DFT results

Q: What does PBEsol+DMFT give for AlCu3S4 [I-42m]?
A: The theoretical E_gap is 0.00 eV.

Task: estimate the HSE12s result for Ir3Mn2Ge [P6_3/mmc] (remark: not the ground state).
Answer: theoretical E_gap 0.00 eV

Task: estimate the evGW0@r2SCAN result for LiNaRb4B2P4 [Cm].
Answer: theoretical E_gap 3.16 eV

Q: What does DFT-LDA give for tetragonal CHN [I4mm] (at 1 GPa)?
A: The theoretical E_gap is 5.72 eV.

Task: estimate the r2SCAN+D3(BJ) result for C2H6Zn [P2_1/c].
Answer: theoretical E_gap 4.71 eV

Task: estimate the HSE result for HfMn2P2 [I4/mmm].
Answer: theoretical E_gap 0.00 eV

Task: estimate the r²SCAN result for Al2Mg6Sr [P4/mmm] (biaxial ε∥ = -0.75%, (001) plane).
Answer: theoretical E_gap 0.00 eV

Q: What does DFT-LDA give for wurtzite magnesium telluride?
A: The theoretical E_gap is 2.27 eV.
Measurements on it find a band gap of 3.49 eV (β, wurtzite, direct).

Q: What does DFT-LDA give for lithium superoxide (LiO2) [Pa-3] (P = 5 GPa)?
A: The theoretical E_gap is 0.00 eV.

Task: estimate the N12 result for V10Ru [C2/m] (+2% biaxial strain in the (001) plane).
Answer: theoretical E_gap 0.00 eV

Q: What does HSE give for SnGeTe3 [P2_1/c]?
A: The theoretical E_gap is 0.79 eV.

Task: estimate the HSE12 result for AlCu2Ti [P4/mmm].
Answer: theoretical E_gap 0.00 eV

Task: estimate the r2SCAN-L result for Ir4Cr3 [I4/mmm].
Answer: theoretical E_gap 0.00 eV

Task: estimate the DFT-LDA result for C24H18N6 [P-1] (biaxial ε∥ = +1.2%, (010) plane).
Answer: theoretical E_gap 0.16 eV

Q: What does MS-PBEl give for Ru2Pt7 [P-31m]?
A: The theoretical E_gap is 0.00 eV.

Task: estimate the HSE result for PtHf3 [Cmcm].
Answer: theoretical E_gap 0.00 eV

Task: estimate the HSE result for SbAuF6 [R-3].
Answer: theoretical E_gap 1.90 eV

Task: estimate the PBE0 result for CuIn3P2Te2 [P-4m2].
Answer: theoretical E_gap 1.23 eV

Q: What does HSE give for AlZn2LiSe4 [I-4] (lattice parameters set to LiCd2AlSe4 values)?
A: The theoretical E_gap is 2.50 eV.

Task: estimate the HSE result for AgCuSbO3 [Pc].
Answer: theoretical E_gap 2.54 eV

Task: estimate the HSE06@PBE result for t-selenium.
Answer: theoretical E_gap 1.52 eV
Experiment gives it a band gap of 1.86 eV.

Q: What does HSE give for SrBiSeS [R3m]?
A: The theoretical E_gap is 0.00 eV.

Q: What does DFT-LDA give for CH7N7O4 [Pc] (-0.75% biaxial strain in the (001) plane)?
A: The theoretical E_gap is 2.21 eV.

Q: What does r2SCAN+D3(BJ) give for C2H6IAs [Pbca] (lattice parameters set to C2H6ISb values)?
A: The theoretical E_gap is 3.17 eV.

Q: What does HSE give for Hg4Cd2S3Se3 [P3m1]?
A: The theoretical E_gap is 0.41 eV.

Task: estimate the GGA-PBEsol result for Mg2Si2SbPAs2 [C2].
Answer: theoretical E_gap 0.84 eV

Q: What does HISS give for ZrPd6Ga [Cmmm] (P4/mmm order)?
A: The theoretical E_gap is 0.00 eV.

Q: What does WC give for Cu4CaAs2 [R-3m] ([11-20], [1-100] shear strain component = +3.6%)?
A: The theoretical E_gap is 0.00 eV.

Task: estimate the AM05 result for In7Li [Fm-3m].
Answer: theoretical E_gap 0.00 eV

Task: estimate the HSE03 result for Ba2GeS3 [C2/c] (lattice parameters set to Sr2GeS3 values).
Answer: theoretical E_gap 2.06 eV

Q: What does HSE give for SnCa2Sr4GeS8 [C2/m]?
A: The theoretical E_gap is 2.49 eV.

Task: estimate the GGA-PBEsol result for C40 titanium disilicide [P6_222] (P = 1.5 GPa).
Answer: theoretical E_gap 0.00 eV
Measurements on TiSi2 (Fddd) at ambient pressure find a band gap of 0 eV (a metal, no gap).